First-principles data

| Formula | Symmetry | System | measured | Method | Remark | Result |
|---|---|---|---|---|---|---|
| zinc-blende AlP | F-43m | - | electron mobility 80 cm²/(V s) (zincblende, 300 K, high purity) | PBEsol on HSE06 bands with spin–orbit coupling | - | electron mobility at 300 K (mean over directions) 524.0 cm²/(V s); hole mobility at 300 K (mean over directions) 97.24 cm²/(V s) |
| GaPd2Hf | Fm-3m | - | - | DFT (PBEsol) | - | density of states within about 0.2 eV of the Fermi level 0.570 states/eV per atom; mean Fermi velocity 4.472 10⁵ m/s |
| Ga2PSb | I-42d | on the lattice of Ga2PAs | - | DFT (PBEsol) | - | mean distance to the nearest neighbour 2.344 Å; mean distance from the Sb site to its 4 nearest neighbours 2.535 Å |
| HgPbO2 | R-3m | on the lattice of BaHgO2 | - | r2SCANh | - | computed band gap 2.56 eV |
| LiNa3H4 | Pm-3m | - | - | DFT (PBE) | - | transverse speed of sound in a polycrystal 4.114 km/s; elastic Debye temperature 575.2 K |
| Pb3HgF8 | Pm-3m | - | - | DFT (LDA) | - | energy of mixing from PbF2 and HgF2 in the Fm-3m structure -4.857 meV/atom |
| D022 Al3Ti | I4/mmm | +1.5% biaxial strain in the (001) plane, other dimensions held | - | DFT (PBE) | without LO-TO splitting | top optical phonon 322 cm⁻¹ |
| Al5CuRuW | P4/mmm | - | - | DFT (r2SCAN) | - | lowest optical phonon at the zone centre (negative if imaginary) 115.3 cm⁻¹ |
| AlCuAgTa | P4mm | - | - | DFT (PBEsol) | - | resistivity times mean free path, ρλ (mean over directions) 14.69 10⁻¹⁶ Ω m²; resistivity times mean free path, ρλ (in the basal plane) 12.65 10⁻¹⁶ Ω m²; resistivity times mean free path, ρλ (along c) 21.68 10⁻¹⁶ Ω m²; Poisson's ratio (Hill average) 0.304; longitudinal speed of sound in a polycrystal 4.869 km/s; transverse speed of sound in a polycrystal 2.583 km/s |
| In4P3Sb | I-42m | - | - | DFT (PBEsol) | without LO-TO splitting | top optical phonon 317 cm⁻¹ |
| Bi2Pt | Pa-3 | on the lattice of PtSb2 | - | DFT (LDA) | - | density of states within about 0.4 eV of the Fermi level 0.268 states/eV per atom |
| B3AlN4 | P3m1 | - | - | DFT (PBEsol) | - | lowest optical phonon at the zone centre (negative if imaginary) 196.8 cm⁻¹; mean lattice thermal conductivity at 300 K 168.3 W/(m K); lattice thermal conductivity across the c axis at 300 K 203.7 W/(m K); lattice thermal conductivity along the c axis at 300 K 97.59 W/(m K); mean lattice thermal conductivity at 300 K with a single isotope of each element 189.1 W/(m K) |
| AlPO4 | I-4 | - | AlPO4 (P3121): volume 12.86 Å³/atom (diffraction) | PET-OMat-S (machine-learned potential) | - | volume 16.1 Å³ per atom |
| InF3 | R-3c | - | volume 15.19 Å³/atom (diffraction) | DFT (PBE) | - | volume 16.4 Å³ per atom |
| akimotoite (MgSiO3) | - | at 6 GPa | - | DFT (PBEsol) | - | mean electron mass 0.40 electron masses |
| Ge3Si | P-4m2 | +1.5% biaxial strain in the (001) plane | - | MACE-MPA-0 (machine-learned potential) | - | energy relative to the unstrained cell 3.720 meV/atom; mean in-plane stress, positive in tension 1.733 GPa |
| rhombohedral BaTiO3 | R3m | +1.5% biaxial strain in the (0001) plane | unstrained BaTiO3 (tetragonal, P4mm): band gap 3.2 eV | DFT (r2SCAN) | - | computed band gap 2.82 eV |
| Be | P63/mmc | at 3 GPa | Be (P63/mmc) at ambient pressure: density 1860 kg/m³, or 1.86 g/cm³ (250 K); Be (hcp, P63/mmc) at ambient pressure: a = 2.286, c = 3.589 Å (single crystal, 300 K, single-crystal energy-dispersive XRD) | DFT (PBEsol) | - | lattice constant a 2.237 Å; lattice constant c 3.542 Å; density 1.950 g/cm³; mean distance to the nearest neighbour 2.192 Å; shortest distance from Be to its first shell of neighbours 2.192 Å; longest distance from Be to its first shell of neighbours 2.237 Å |
| TiS2 | I41/amd | - | - | DFT (PBEsol) | doubtful | density of states within about 0.2 eV of the Fermi level 0.254 states/eV per atom |
| W2Ta | I4/mmm | on the lattice of TaNi2 | - | DFT (r2SCAN) | - | density of states within about 0.2 eV of the Fermi level 0.442 states/eV per atom; mean Fermi velocity 8.754 10⁵ m/s |
| AlH3 | R-3c | - | optical gap 3.72 eV (powder, UV-vis diffuse reflectance absorption edge) | DFT (LDA) | - | computed smallest direct gap 2.337 eV |
| InGa2AlAs4 | P-4m2 | - | - | GLLB-SC | - | computed band gap 1.00 eV |
| ZnGeN2 | R-3m | +2.4% biaxial strain in the (0001) plane | - | mBJ | - | hole mass (harmonic mean over directions) 0.734 m_e |
| cubic CdTe | F-43m | +1.5% biaxial strain in the (111) plane | unstrained CdTe (F-43m): volume 34.01 Å³/atom (diffraction) | Stillinger-Weber (force field) | - | volume 35.1 Å³ per atom |
| antifluorite Na2Se | Fm-3m | +1% biaxial strain in the (111) plane, other dimensions held | - | RPBE | - | computed smallest direct gap 2.052 eV |
| γ-TiAl | P4/mmm | at 2 GPa | TiAl (phase not stated) at ambient pressure: resistivity 48.5 μΩ cm (fused sample) | DFT (PBEsol) | - | lowest optical phonon at the zone centre (negative if imaginary) 277.9 cm⁻¹; resistivity from phonons at 300 K (in the basal plane) 16.06 μΩ cm; resistivity from phonons at 300 K (along c) 29.82 μΩ cm; electron-phonon coupling constant λ 0.432; electrons' mean free path at 300 K 5.252 nm |
| zircon VLuO4 | - | - | band gap 3.8 eV (single crystal) | DFT (PBEsol) | - | computed band gap 2.88 eV |
| zinc-blende BeS | - | - | band gap 5.5 eV | GW (G0W0@PBE) | - | computed band gap 4.41 eV |
| zinc-blende ZnO | - | -4.5% uniaxial strain along [111] | unstrained ZnO (zinc blende, F-43m): band gap 3.27 eV | PBE0 | - | computed band gap 3.05 eV |
| InNaO2 | R-3m | - | - | PBE+D3(BJ) | - | mean electron mass 0.28 electron masses |
| SnAg2Y | Fm-3m | on the lattice of YPd2Sn | - | DFT (PBEsol) | - | density of states within about 0.2 eV of the Fermi level 0.295 states/eV per atom |
| Na2KSb | Fm-3m | at 6 GPa | - | DFT (PBEsol) | - | volume 23.4 Å³ per atom |